DFT results

When undoped GdNbO4 (monoclinic fergusonite, C2/c) is measured, the band gap is 4.93 eV (powder, UV-vis diffuse reflectance). With PBEsol, we obtain for Cu replacing Nb (CuNb) in monoclinic gadolinium niobate (substitution level 1/4) a calculated widest gap near the Fermi level of 2.102 eV and a calculated gap between filled and empty levels of 0.051 eV.
With PBEsol, we obtain for a neutral vacant Ni site (Va_Ni) in Na₂NiVF₇ in Imma (44 atoms/cell) (remark: not the ground state; doubtful) a calculated widest gap near the Fermi level of 0.515 eV.
Calculations on P substituting for N (site 6 of 6) in Sc2In3GaN6 in Cm (1 in 24) with HSE06 yield a calculated widest gap near the Fermi level of 1.672 eV and a calculated gap between filled and empty levels of 1.672 eV.
Calculations on Li₂AgBiCl₆ in R3 with SG4 yield a calculated widest gap near the Fermi level of 2.939 eV and a calculated gap between filled and empty levels of 2.939 eV.
With DD-r²SCANH, we obtain for a neutral vacant Al site (VAl) (next to 4 P) in ordered AlP₀.₇₅As₀.₂₅ in Pmm2 (32 atoms/cell) (remark: doubtful) a calculated widest gap near the Fermi level of 0.945 eV.
Measurements on undoped TiO2 (tetragonal) find a band gap of 3.05 eV. Calculations on Sb replacing Ti (SbTi) in baddeleyite titania (substitution level 1/8) with HSE06 yield a calculated widest gap near the Fermi level of 3.392 eV and a calculated gap between filled and empty levels of 0.000 eV.
With r²SCAN+D3(BJ)-ATM, we obtain for Hf₂SnS₄Se₂ in P-3m1 a calculated widest gap near the Fermi level of 0.833 eV and a calculated gap between filled and empty levels of 0.833 eV.
Experiment gives undoped InGaZnO4 (R-3m) a band gap of 3.27 eV (powder, optical gap). With HSE06, we obtain for neutral Ag in an interstitial position (Agᵢ) in IGZO (InGaZnO₄) in R3m (28 atoms/cell) a calculated widest gap near the Fermi level of 1.832 eV and a calculated gap between filled and empty levels of 0.000 eV.
With HSE06, we obtain for a neutral I interstitial (Iᵢ) in Cs₂ThBr₅I in I4mm (36 atoms/cell) a calculated widest gap near the Fermi level of 3.350 eV, a calculated gap between filled and empty levels of 1.012 eV, a net spin moment of the cell of 1 μB and a largest spin moment on one atom of 0.663 μB.
Experiment gives BaTa2O6 (orthorhombic) a band gap of 4.1 eV. Calculations on BaTa2O6 in P-31m with PBEsol yield a calculated widest gap near the Fermi level of 4.252 eV and a calculated gap between filled and empty levels of 4.252 eV.
Calculations on GaAl₄BN₆ in P3 with HSE06 yield a calculated widest gap near the Fermi level of 5.381 eV and a calculated gap between filled and empty levels of 5.381 eV.
With HSE06, we obtain for La replacing Lu (LaLu) in fergusonite lutetium niobate in C2/c (substitution level 1/4) a calculated widest gap near the Fermi level of 5.271 eV and a calculated gap between filled and empty levels of 5.271 eV.
Calculations on a neutral Cs vacancy (14-fold site) in Cs2Sr2AsSb in P4mm (24-atom cell) with HISS (remark: doubtful: the k-mesh, or the interpolation on it, may be too coarse) yield a calculated widest gap near the Fermi level of 1.712 eV.
With HSE06+D3(BJ), we obtain for As replacing Se (AsSe) in WMoS₃Se in P-3m1 (substitution level 1/6) (remark: doubtful) a calculated widest gap near the Fermi level of 1.064 eV, a net spin moment of the cell of 0.500 μB and a largest spin moment on one atom of 0.154 μB.
Experiment gives undoped NiMoO4 (P2/c) a band gap of 1.7 eV (polycrystal, 295 K, optical reflectance edge). Calculations on Hf replacing Mo (HfMo) in wolframite-type nickel molybdate (substitution level 1/4) with HISS (remark: not the ground state; doubtful) yield a calculated widest gap near the Fermi level of 1.138 eV.
With HSE06, we obtain for Al₂BAs₃ in I-4m2 a calculated widest gap near the Fermi level of 1.532 eV and a calculated gap between filled and empty levels of 1.532 eV.
With HLE17, we obtain for a neutral Zn interstitial (Znᵢ) in CdZn₅SSe₅ in Cm (36 atoms/cell) a calculated widest gap near the Fermi level of 0.909 eV and a calculated gap between filled and empty levels of 0.418 eV.
Calculations on neutral antisite Ga on the La sublattice (GaLa) in La₃MnGaSe₇ in P6₃ (24 atoms/cell) with HSE03 (remark: not the ground state; doubtful: the moment doesn't fit the electron count, so bands are partly filled on this k-mesh) yield a calculated widest gap near the Fermi level of 1.064 eV, a calculated gap between filled and empty levels of 0.000 eV, a net spin moment of the cell of 8.75 μB and a largest spin moment on one atom of 4.252 μB.
With HSE06, we obtain for ordered Sn₀.₁₂₅Si₀.₃₇₅Ge₀.₅ in Pm a calculated widest gap near the Fermi level of 0.740 eV and a calculated gap between filled and empty levels of 0.740 eV.
Calculations on a neutral vacant Al site (VAl) (site 4 of 4) in InAl₄As₂Sb₃ in Cm (30 atoms/cell) with PBEsol+D3(BJ) yield a calculated widest gap near the Fermi level of 0.862 eV and a calculated gap between filled and empty levels of 0.000 eV.
Calculations on Sn replacing P (SnP) in RbPS₃ in Immm (substitution level 1/8) with PBE0 yield a calculated widest gap near the Fermi level of 2.436 eV and a largest spin moment on one atom of 0.198 μB.
Calculations on Cr replacing vanadium (Cr_V) in TiVO₄ in Pca2₁ (25% Cr-doped) with HSE06 (remark: doubtful: the cells may differ in a second way, such as a distortion that only some of them made, so their differences needn't come from the stated change) yield a calculated widest gap near the Fermi level of 2.281 eV and a calculated gap between filled and empty levels of 2.281 eV.
Calculations on Ge replacing As (GeAs) (next to 4 In) in In₃GaPAs₃ in P1 (substitution level 1/12) with HSE06 yield a calculated widest gap near the Fermi level of 0.417 eV and a calculated gap between filled and empty levels of 0.000 eV.
Calculations on Hg substituting for Cd in CdZn3Se2Te2 in P3m1 (1 in 4) with HSE06 yield a calculated widest gap near the Fermi level of 0.755 eV and a calculated gap between filled and empty levels of 0.755 eV.